DFT results

Zr2V3N5 (R-3m, No. 166) / DFT-PBE / volume per atom: 10.1 Å^3/atom
BaCaAs (I4/mmm, No. 139) / DFT-PBE / volume per atom: 33.0 Å^3/atom
Ga2AlP2N (P3m1, No. 156), under biaxial strain of -1.5% in the (11-20) plane / MACE-MPA-0+D3(BJ) (machine-learned potential) / volume per atom: 16.7 Å^3/atom
MgZn3O4 (P3m1), -0.5% biaxial strain in the (0001) plane / DFT (LDA) / volume per atom: 11.5 Å^3/atom
IrRhPt6 (P-6m2, No. 187), under biaxial strain of -2.4% in the (0001) plane / DFT-PBEsol / volume per atom: 14.4 Å^3/atom
Al3P3As8 (P-6, No. 174) / DFT-PBEsol / volume per atom: 24.9 Å^3/atom
Bi2Te3 (dibismuth tritelluride) (R-3m, No. 166) / PBE+D3(BJ) / volume per atom: 33.6 Å^3/atom [experimental value: volume = 33.95 Å³/atom (diffraction)]
YAlO3 (yttrium monoaluminate) (C2/m, No. 12) / MACE-MPA-0+D3(BJ) (machine-learned potential) / volume per atom: 11.7 Å^3/atom [experimental value: YAlO3 (P63/mmc): volume = 12.34 Å³/atom (diffraction)]
PtAu (P-6m2, No. 187), +1% uniaxial deformation along [0001] / DFT-PBEsol / volume per atom: 16.1 Å^3/atom
HfV2O6 (C222, No. 21) / DFT-PBE / volume per atom: 20.7 Å^3/atom
PbCaTi2O6 (P4/mmm, No. 123) / MACE-MPA-0 (machine-learned potential) / volume per atom: 12.1 Å^3/atom
BiAlO3 (Imma) / DFT-PBEsol / volume per atom: 10.7 Å^3/atom
BaSrTi2O6 (BST 50/50) (Pmm2, No. 25) / DFT-PBE / volume per atom: 12.9 Å^3/atom
Ga3AlO6 (Cm, No. 8) / DFT-PBEsol / volume per atom: 10.2 Å^3/atom
beta-gallium sesquiselenide / DFT-PBE / volume per atom: 26.2 Å^3/atom [experimental value: volume = 24.56 Å³/atom (diffraction)]
spinel magnesium chromite / CHGNet 0.3.0 (machine-learned potential) (remark: not the ground state) / volume per atom: 10.9 Å^3/atom [experimental value: volume = 10.32 Å³/atom (293 K, diffraction)]
MgZnO2 (Pmc21), +1% uniaxial strain along [100] / PET-OMat-S+D3(BJ) (machine-learned potential) / volume per atom: 12.0 Å^3/atom
NbMoN2 (P-6m2, No. 187) / DFT-PBEsol / volume per atom: 10.1 Å^3/atom
Ge4Si (Imma, No. 74), under biaxial strain of -2% in the (010) plane / GFN1-xTB (tight binding) / volume per atom: 23.3 Å^3/atom
Heusler LiAg2In, +2% uniaxial deformation along [111] / DFT-PBE / volume per atom: 18.6 Å^3/atom [experimental value: unstrained LiAg2In (Fm-3m): volume = 17.72 Å³/atom (diffraction)]
ScAlN2 (P3m1) / DFT-r2SCAN / volume per atom: 12.4 Å^3/atom
In6Ga2Te3Se5 (Pm, No. 6), under biaxial strain of -2% in the (001) plane / PBE+D3(BJ) / volume per atom: 29.6 Å^3/atom
ZrPtS4 (P2/m, No. 10), under biaxial strain of -1% in the (100) plane / PBE+D3(BJ) / volume per atom: 19.4 Å^3/atom
ZrTa2C3 (P-3m1, No. 164) / DFT-PBEsol / volume per atom: 11.5 Å^3/atom
RbLaIrO4 (I4mm, No. 107), under biaxial strain of -1% in the (100) plane / MACE-MPA-0 (machine-learned potential) / volume per atom: 14.5 Å^3/atom
CoCuGe2 (Pnnm, No. 58) / DFT-PBE / volume per atom: 14.8 Å^3/atom
CoAg3Cu2 (P4mm), at 1.5 GPa / DFT-PBE / volume per atom: 14.6 Å^3/atom
Sc2InGaO6 (P-6m2) / DFT-PBEsol / volume per atom: 12.0 Å^3/atom
In4Se3S (P-3m1, No. 164), P-3m1 site ordering, fraction of unlike pairs = 17% / r²SCAN+D3(BJ) / volume per atom: 28.9 Å^3/atom
wurtzite GaAs (P63mc), +2.4% biaxial strain in the (0001) plane / DFT-r2SCAN / volume per atom: 23.7 Å^3/atom [experimental value: unstrained GaAs (F-43m): volume = 22.59 Å³/atom (diffraction)]
Ni3Ag3Sn2 (Pm), +1.2% biaxial strain in the (001) plane / PET-OMat-S (machine-learned potential) / volume per atom: 16.4 Å^3/atom
In2GaAlS6 (Cm, No. 8) / DFT (LDA) / volume per atom: 20.2 Å^3/atom